{"formula": "BaZrO3 (barium zirconate)", "sg": "I4/mcm, no. 140", "case": "tin dopant on a zirconium site, substituted fraction x = 1/8", "xc": "HISS", "remark": "doubtful", "calculated largest gap near E_F [eV]": 5.716, "calculated electronic gap between occupied and empty levels [eV]": 5.716, "measured": "undoped BaZrO3 (perovskite, Pm-3m): band gap 5.0 eV (powder, optical spectroscopy)"}
{"formula": "NaLiSiH6", "sg": "P312, no. 149", "case": "neutral sodium-on-lithium antisite, simulation box of 72 atoms", "xc": "evGW@r²SCAN", "calculated largest gap near E_F [eV]": 5.692, "calculated electronic gap between occupied and empty levels [eV]": 5.692}
{"formula": "CsRbPtC2", "sg": "P3m1", "xc": "DSH", "calculated largest gap near E_F [eV]": 2.731, "calculated electronic gap between occupied and empty levels [eV]": 2.731}
{"formula": "HfTi2GeO8", "sg": "Pm, no. 6", "xc": "DD-RSH-CAM", "calculated largest gap near E_F [eV]": 6.561, "calculated electronic gap between occupied and empty levels [eV]": 6.561}
{"formula": "SrFe2OSe2", "sg": "Pmmn, no. 59", "case": "sulfur dopant on a selenium site, substituted fraction x = 1/8", "xc": "HSE06", "remark": "not the ground state; doubtful: the result may owe much to the strain of another method's geometry", "calculated largest gap near E_F [eV]": 0.775, "calculated electronic gap between occupied and empty levels [eV]": 0.775}
{"formula": "Cs2PtH4", "sg": "P42/mnm, no. 136", "case": "neutral vacancy on the hydrogen sublattice (site 2 of 2), simulation box of 28 atoms", "xc": "HSE06", "calculated largest gap near E_F [eV]": 1.773, "calculated electronic gap between occupied and empty levels [eV]": 1.470, "total spin magnetic moment of the cell [μB]": 1, "maximum spin magnetic moment on a single atom [μB]": 0.314}
{"formula": "La3VAlS7", "sg": "P63", "case": "neutral Al-on-La antisite, 24-atom cell", "xc": "LDA", "remark": "not the ground state; doubtful: the moment doesn't fit the electron count, so bands are partly filled on this k-mesh", "calculated largest gap near E_F [eV]": 0.263, "calculated electronic gap between occupied and empty levels [eV]": 0.000}
{"formula": "Zn7S6Se", "sg": "Imm2, no. 44", "case": "neutral selenium-on-sulfur antisite (site 2 of 3), simulation box of 28 atoms", "xc": "HSE06", "calculated largest gap near E_F [eV]": 3.058, "calculated electronic gap between occupied and empty levels [eV]": 3.058}
{"formula": "Sc2InAlN4", "sg": "Cmmm", "case": "Ca substituting for Sc, 1 in 8", "xc": "HSE06", "calculated largest gap near E_F [eV]": 2.275, "calculated electronic gap between occupied and empty levels [eV]": 0.000}
{"formula": "Ga4Al3P3As4", "sg": "Cm, no. 8", "xc": "HSE06", "calculated largest gap near E_F [eV]": 2.080, "calculated electronic gap between occupied and empty levels [eV]": 2.080}
{"formula": "ZnAl2GeN4", "sg": "I-42m", "case": "S substituting for N, 1 in 20", "xc": "WC", "calculated largest gap near E_F [eV]": 2.408, "calculated electronic gap between occupied and empty levels [eV]": 0.000}
{"formula": "LaZnF5", "sg": "C2/c, no. 15", "case": "neutral oxygen interstitial, simulation box of 28 atoms", "xc": "r²SCAN+D3(BJ)", "calculated largest gap near E_F [eV]": 4.222, "calculated electronic gap between occupied and empty levels [eV]": 4.222}
{"formula": "RbLiCd3O4", "sg": "Cm, no. 8", "case": "neutral lithium-on-cadmium antisite (site 3 of 3), simulation box of 27 atoms", "xc": "HSE06", "calculated largest gap near E_F [eV]": 1.417, "calculated electronic gap between occupied and empty levels [eV]": 0.829, "total spin magnetic moment of the cell [μB]": 1, "maximum spin magnetic moment on a single atom [μB]": 0.624}
{"formula": "In3Ga3AsSb5", "sg": "P3m1", "xc": "B1WC", "remark": "doubtful", "calculated largest gap near E_F [eV]": 0.242, "calculated electronic gap between occupied and empty levels [eV]": 0.242}
{"formula": "SiC2N4", "sg": "Pn-3m, no. 224", "case": "platinum dopant on a silicon site, substituted fraction x = 1/8", "xc": "vdW-DF-C09", "calculated largest gap near E_F [eV]": 3.009, "calculated electronic gap between occupied and empty levels [eV]": 0.000}
{"formula": "AgIn3As2S2", "sg": "P-4m2, no. 115", "case": "phosphorus dopant on an arsenic site, substituted fraction x = 1/8", "xc": "HSE06", "calculated largest gap near E_F [eV]": 0.717, "calculated electronic gap between occupied and empty levels [eV]": 0.717}
{"formula": "W2Mo2S5Se3", "sg": "Cm", "case": "Sb substituting for S (site 5 of 5), 20% Sb", "xc": "HSE06+D3(BJ)", "calculated largest gap near E_F [eV]": 0.492, "calculated electronic gap between occupied and empty levels [eV]": 0.000}
{"formula": "spinel zinc gallate", "case": "titanium dopant on a zinc site, 25% Ti doping", "xc": "HSE06", "remark": "doubtful: the moment doesn't fit the electron count, so bands are partly filled on this k-mesh", "calculated largest gap near E_F [eV]": 3.963, "calculated electronic gap between occupied and empty levels [eV]": 0.000, "total spin magnetic moment of the cell [μB]": 1.75, "maximum spin magnetic moment on a single atom [μB]": 1.495}
{"formula": "NaLaTl2I6", "sg": "R3", "case": "In substituting for Tl (site 1 of 2), 7.14% In", "xc": "r²SCAN", "calculated largest gap near E_F [eV]": 2.944, "calculated electronic gap between occupied and empty levels [eV]": 2.944}
{"formula": "chalcopyrite magnesium silicon phosphide", "sg": "I-42d, no. 122", "case": "niobium dopant on a magnesium site, substituted fraction x = 1/10", "xc": "mBJ", "calculated largest gap near E_F [eV]": 1.208, "calculated electronic gap between occupied and empty levels [eV]": 0.324, "measured": "undoped MgSiP2 (chalcopyrite, I-42d): band gap 2.34 eV (UV-vis-NIR transmittance)"}
{"formula": "TiMnO4", "sg": "P21/c", "xc": "r²SCAN+rVV10", "calculated largest gap near E_F [eV]": 1.112, "calculated electronic gap between occupied and empty levels [eV]": 1.112}
{"formula": "HgZnSTe", "sg": "P3m1, no. 156", "case": "neutral vacancy on the tellurium sublattice (site 3 of 3), simulation box of 36 atoms", "xc": "B1WC", "calculated largest gap near E_F [eV]": 1.329, "calculated electronic gap between occupied and empty levels [eV]": 1.329}
{"formula": "PbHgZn2Te4", "sg": "Pmm2, no. 25", "xc": "EV93", "calculated largest gap near E_F [eV]": 0.885, "calculated electronic gap between occupied and empty levels [eV]": 0.885}
{"formula": "zinc-blende BeSe", "sg": "F-43m", "xc": "RS-DDH", "calculated largest gap near E_F [eV]": 3.757, "calculated electronic gap between occupied and empty levels [eV]": 3.757, "measured": "band gap 4.2 eV"}
{"formula": "W2S2SeTe", "sg": "P3m1, no. 156", "xc": "M05-2X", "remark": "doubtful", "calculated largest gap near E_F [eV]": 2.857}
{"formula": "ScBr3 (scandium bromide)", "case": "selenium dopant on a bromine site in a sheet, 16.7% Se doping", "xc": "HSE06", "calculated largest gap near E_F [eV]": 1.981, "calculated electronic gap between occupied and empty levels [eV]": 1.757, "total spin magnetic moment of the cell [μB]": 1, "maximum spin magnetic moment on a single atom [μB]": 0.657}
{"formula": "ordered Hg0.375Zn0.625S", "sg": "Pm, no. 6", "case": "indium dopant on a zinc site (site 4 of 5), substituted fraction x = 1/10", "xc": "r²SCAN", "calculated largest gap near E_F [eV]": 0.959, "calculated electronic gap between occupied and empty levels [eV]": 0.000}
{"formula": "Ga3AlP2As2", "sg": "Pm", "case": "neutral Al-on-Ga antisite (site 2 of 3), 32-atom cell", "xc": "HISS", "calculated largest gap near E_F [eV]": 2.381, "calculated electronic gap between occupied and empty levels [eV]": 2.381}
{"formula": "Ca2VO3", "sg": "C2/m, no. 12", "case": "titanium dopant on a vanadium site, substituted fraction x = 1/8", "xc": "r²SCAN", "calculated largest gap near E_F [eV]": 0.641, "calculated electronic gap between occupied and empty levels [eV]": 0.641}
{"formula": "LaAgMo2O8 (silver lanthanum molybdate)", "sg": "I-4, no. 82", "case": "copper dopant on a silver site, substituted fraction x = 1/4", "xc": "HSE06", "calculated largest gap near E_F [eV]": 2.461, "calculated electronic gap between occupied and empty levels [eV]": 2.461}
{"formula": "Cs4RbCuO2Se", "sg": "P4/mmm, no. 123", "case": "potassium dopant on a rubidium site, substituted fraction x = 1/4", "xc": "r²SCANh", "calculated largest gap near E_F [eV]": 1.816, "calculated electronic gap between occupied and empty levels [eV]": 1.816}
{"formula": "ThCdNAs", "sg": "R-3m, no. 166", "xc": "r²SCAN", "calculated largest gap near E_F [eV]": 0.785, "calculated electronic gap between occupied and empty levels [eV]": 0.785}